First-principles data

- IrCoNiSi6 (space group I4mm): SevenNet-l3i5 (machine-learned potential) E_form -0.48 eV/atom
- TiV2MoN4 (space group P-3m1), ordering with P-3m1 symmetry, 9% of pairs unlike: TPSS (remark: doubtful: it includes the strain energy of another functional's geometry) E_form -1.06 eV/atom
- B2 TiRu (space group Pm-3m): PBEsol E_form -0.76 eV/atom [lab value: formation enthalpy -154 kJ/mol (by calorimetry)]
- Ti4InAl3 (space group Cmmm): revTPSS (remark: doubtful: it includes the strain energy of another functional's geometry) E_form -0.36 eV/atom
- Pb2Si3C3Sn2 (space group R3m): r2SCAN (remark: doubtful: it includes the strain energy of another functional's geometry) E_form 0.37 eV/atom
- Pt7Ge2Si2 (space group P3m1): PBE (remark: doubtful: it includes the strain energy of another functional's geometry) E_form -0.34 eV/atom
- Tl2InBi3 (space group P-3m1): PBEsol E_form 0.04 eV/atom
- Sr2HfTiO6 (space group I4/m): revPBE (remark: doubtful: it includes the strain energy of another functional's geometry) E_form -3.06 eV/atom
- BaAs2 (space group P6/mmm): PBE+D3 E_form -0.78 eV/atom
- LiPbN (space group P4_2/mmc): PET-MAD-S 1.6 (machine-learned potential) E_form 0.16 eV/atom
- LiPO2H2 (space group C2/m): PBE+D4 E_form -1.39 eV/atom
- SnO (space group Cmc21): r2SCAN+rVV10 (remark: doubtful: it includes the strain energy of another functional's geometry) E_form -1.30 eV/atom [lab value: SnO (romarchite, P4/nmm): formation enthalpy -285.8 kJ/mol, or -1.481 eV/atom]
- FeNi2Pt (space group Pmmm): PBE (remark: doubtful: it includes the strain energy of another functional's geometry) E_form -0.08 eV/atom
- GaAlNAs (space group Cm), ordering with Cm symmetry, 58% of pairs unlike: PBE (remark: doubtful: it includes the strain energy of another functional's geometry) E_form -0.44 eV/atom
- Ti3W2Al11 (space group P4mm): PET-MAD-S 1.6 (machine-learned potential) E_form -0.31 eV/atom
- ZrCoP (space group F-43m): r2SCAN E_form -1.02 eV/atom
- Sn3S2Se4 (space group C2/m): PBE (remark: doubtful: it includes the strain energy of another functional's geometry) E_form -0.28 eV/atom
- Bi6TeSe5 (space group P3m1): optB88-vdW E_form -0.32 eV/atom
- Pd6GeSi2 (space group P-62m): LDA E_form -0.67 eV/atom
- HfTa2MoC4 (space group R3m): PBEsol E_form -0.60 eV/atom
- SnSiGe2 (space group Cm): WC E_form 0.05 eV/atom
- YGa2N3 (space group Immm): PET-OMAD-S (machine-learned potential) E_form -0.66 eV/atom
- InAlNSb (space group P3m1): r2SCAN E_form -0.09 eV/atom
- WReS2Se2 (space group P-6m2): MS2 (remark: doubtful: it includes the strain energy of another functional's geometry) E_form -0.39 eV/atom